Q: What does optPBE-vdW give for Ga3PAsSb (space group Cm) (with the lattice vectors of Al3PAsSb)?
A: The calculated bandgap energy is 0.00 eV.

Q: What does hybrid DFT (HSE06) give for Pb3Zr2SnO9 (space group P3m1)?
A: The calculated bandgap energy is 4.20 eV.

Task: estimate the HISS result for AgCuF6 (space group R-3) (biaxially strained by +2.4% in the (11-20) plane).
Answer: calculated bandgap energy 3.39 eV

Q: What does TASK give for Rb4Au4SeS3 (space group Imm2)?
A: The CBM effective mass is 0.48 m_e.

Task: estimate the hybrid DFT (HSE06) result for Sc2GeSe (space group R-3m).
Answer: density of states within about 0.2 eV of the Fermi energy 0.123 states/eV per atom

Task: estimate the DFT (LDA) result for Li3ClIBr (space group Cc).
Answer: ΔH_mix relative to Li3ClI2 (Imm2) and Li3ClBr2 (Imm2) 2.308 meV atom⁻¹

Q: What does PET-MAD-S 1.6 (machine-learned potential) give for Ge4RuP4 (space group P1)?
A: The Voigt–Reuss–Hill shear modulus is 65.54 GPa, the aggregate Young's modulus Y (VRH) is 160.6 GPa, the Poisson's ratio (Voigt–Reuss–Hill average) is 0.225, the longitudinal wave speed cL in a polycrystal is 5.959 km/s, the transverse acoustic velocity vT in polycrystalline form is 3.551 km/s and the Debye temperature from elastic constants is 444.1 K.

Task: estimate the DFT (r2SCAN) result for Ru4Al3Ge (space group Im-3m).
Answer: density of states within about 0.4 eV of the Fermi energy 0.608 states/eV per atom, Voigt–Reuss–Hill shear modulus 120.1 GPa, aggregate Young's modulus Y (VRH) 307.3 GPa, highest Γ-point phonon frequency of the simulation cell 356.5 cm^-1, ΔH_mix relative to RuAl (Pm-3m) and RuGe (Pm-3m) -47.47 meV atom⁻¹ and Poisson's ratio (Voigt–Reuss–Hill average) 0.279

Experimentally, HgSe (F-43m) has a highest zone-centre phonon of 132 cm⁻¹ (far-infrared reflectivity).
Task: estimate the Stillinger-Weber (force field) result for tiemannite (HgSe) (remark: without LO-TO splitting).
Answer: highest phonon wavenumber at q = 0 (without LO–TO splitting) 216 cm^-1

Task: estimate the r²SCAN0 result for Al2NP (space group R3m) (at 10 GPa) (remark: doubtful).
Answer: calculated minimum direct energy gap 1.285 eV

Task: estimate the rSCAN result for Nb4WCN4 (space group P-6m2).
Answer: density of states within about 0.2 eV of the Fermi energy 0.246 states/eV per atom

Q: What does PET-OMat-S (machine-learned potential) give for In2Au4SbBi (space group Fmmm)?
A: The Voigt–Reuss–Hill shear modulus is 8.94 GPa, the aggregate Young's modulus Y (VRH) is 25.54 GPa, the Poisson's ratio (Voigt–Reuss–Hill average) is 0.429, the longitudinal wave speed cL in a polycrystal is 2.504 km/s, the transverse acoustic velocity vT in polycrystalline form is 0.885 km/s and the Debye temperature from elastic constants is 103.1 K.

Task: estimate the DFT (r2SCAN) result for TaW2CN2 (space group Cm).
Answer: density of states within about 0.2 eV of the Fermi energy 0.304 states/eV per atom, intraband plasma frequency ωp (isotropic average) 4.520 eV and orientationally averaged ρλ figure of merit 12.64 10⁻¹⁶ Ω m²

Q: What does WC give for ZrPtO4 (space group I4_1md) (remark: doubtful: it includes the strain energy of another functional's geometry)?
A: The E_f is -1.94 eV per atom.

Task: estimate the r²SCAN+D3(BJ) result for Sn3S2Se4 (space group P-3m1) (biaxially strained by +3% in the (0001) plane).
Answer: average volume per atom 25.9 Å^3/atom

Task: estimate the N12 result for RbCsZnO2 (space group I4mm) (remark: doubtful).
Answer: hole conductivity effective mass (directional harmonic mean) 2.110 m_e

Q: What does hybrid DFT (HSE06) give for BaPt2Cu2 (space group I4/mmm)?
A: The lowest Γ-point phonon frequency excluding acoustic modes (imaginary reported as negative) is 50.75 cm^-1.

Task: estimate the DFT (PBEsol) result for W3VSi2C6 (space group P3m1) (2.5 GPa).
Answer: average volume per atom 11.5 Å^3/atom

Q: What does DFT (PBEsol) give for TaNi5 (space group C2/m)?
A: The Debye temperature from elastic constants is 428.0 K.

Q: What does DFT (r2SCAN) give for Ca3NF3 (space group Pm-3m) (remark: without LO-TO splitting)?
A: The highest phonon wavenumber at q = 0 (without LO–TO splitting) is 382 cm^-1.

Task: estimate the DFT (PBEsol) result for Pb6S5Se (space group C2/m).
Answer: Voigt–Reuss–Hill shear modulus 32.28 GPa, aggregate Young's modulus Y (VRH) 81.85 GPa, Poisson's ratio (Voigt–Reuss–Hill average) 0.268, longitudinal wave speed cL in a polycrystal 3.603 km/s and transverse acoustic velocity vT in polycrystalline form 2.029 km/s

Task: estimate the DFT (r2SCAN) result for CaGe4O9 (space group C2) (biaxially strained by +0.5% in the (010) plane).
Answer: lowest Γ-point phonon frequency excluding acoustic modes (imaginary reported as negative) 100.9 cm^-1, relative permittivity εr (electronic contribution, averaged over directions) 3.278 and direction-averaged n(0) 1.810

Q: What does HSE12s give for MgYCu3Ag (space group R3m)?
A: The calculated bandgap energy is 0.00 eV.

Task: estimate the BEEF-vdW result for Al2S3 (space group Cc).
Answer: average volume per atom 22.5 Å^3/atom